DFT results

Compound & Symmetry & Case & expt. & Method & Remark & Result \\
\hline
RbAlPH & P6_3mc, hexagonal & - & - & HSE06 hybrid DFT & - & atomic volume 21.8 Å^3/atom \\
KRbTeSe & P3m1, trigonal & - & - & r²SCAN+D3(BJ) & doubtful: it includes the strain energy of another functional's geometry & E_form -1.04 eV atom⁻¹ \\
Pb3Hf2TiO9 & P3m1, trigonal & - & - & DFT (PBEsol) & - & hole eff. mass (directional harmonic avg.) 0.704 m_0; arithmetic mean of the Voigt and Reuss shear moduli 39.72 GPa; Hill-averaged Young's modulus 108.9 GPa; C11 243.4 GPa; C12 118.5 GPa \\
Heusler Co2FeSi & - & - & - & SevenNet-0 (machine-learned potential) & - & atomic volume 11.2 Å^3/atom \\
BaTiMnSb2O & Pmmm & - & - & HSE06 hybrid DFT & doubtful: the cells may be in different spin or electronic states, so their differences needn't come from the stated change & largest single-site spin moment (m_max) 4.190 μ_B \\
Au2AgZn & P4mm, tetragonal & - & - & DFT-LDA & - & atomic volume 15.4 Å^3/atom \\
Rb2KTcO4 & I-4, tetragonal & at 5 GPa & - & r2SCAN meta-GGA & - & volume change -11.86 % \\
Cd2MgZn3Te6 & P1 & - & - & DFT (PBEsol) & - & K0 44 GPa \\
SnSi3CGe3 & Pmm2, orthorhombic & - & - & PET-MAD-S 1.6 (machine-learned potential) & - & E_form 0.18 eV atom⁻¹ \\
rhombohedral aluminum carbide & - & +2.25% shear strain between [1-100] and [0001] & - & r2SCAN meta-GGA & - & average nearest-neighbour interatomic distance 1.960 Å; minimum first-shell distance around Al 1.915 Å; longest Al–neighbour distance in the first coordination sphere 2.161 Å \\
MgHgC4N4S4 & I-4, tetragonal & - & - & DFT (PBEsol) & without LO-TO splitting & highest Γ-point phonon frequency 2158 cm^-1 \\
YPdCu2 & Fm-3m, cubic & - & - & DFT (PBEsol) & doubtful: the cell and its end members may not have kept one structure & mixing energy relative to PdCu and YCu in the Pm-3m structure -141.4 meV atom⁻¹ \\
Nb2W2CN3 & P3m1, trigonal & - & - & r2SCAN meta-GGA & - & phonon-limited basal-plane resistivity at 300 K 13.85 μΩ·cm; c-axis electron-phonon resistivity at 300 K 119.9 μΩ·cm; e-ph coupling constant 0.474; conduction-electron mean free path at 300 K 6.554 nm \\
MoPt2 & Immm, orthorhombic & -2% uniaxial strain along [010] & unstrained MoPt2 (Immm): volume = 14.77 Å³/atom (diffraction) & r2SCAN meta-GGA & - & atomic volume 15.0 Å^3/atom \\
Al8P7As & P3m1 & - & - & PET-OMat-S (machine-learned potential) & - & wavenumber of the lowest-lying optical phonon at the Brillouin zone centre (negative if imaginary) 45.62 cm^-1; directionally averaged lattice thermal conductivity κL at 300 K 43.59 W/(m·K); κph(300 K) perpendicular to the c axis 53.09 W/(m·K); c-axis phonon thermal conductivity κph at T = 300 K 24.59 W/(m·K); directionally averaged lattice thermal conductivity at 300 K without isotope scattering 43.59 W/(m·K) \\
Zr2Pd2LiAg & Amm2, orthorhombic & - & - & HISS & doubtful: the cell and its end members may not have kept one structure & mixing energy relative to ZrPdAg and ZrPdLi in the I4mm structure -20.03 meV atom⁻¹ \\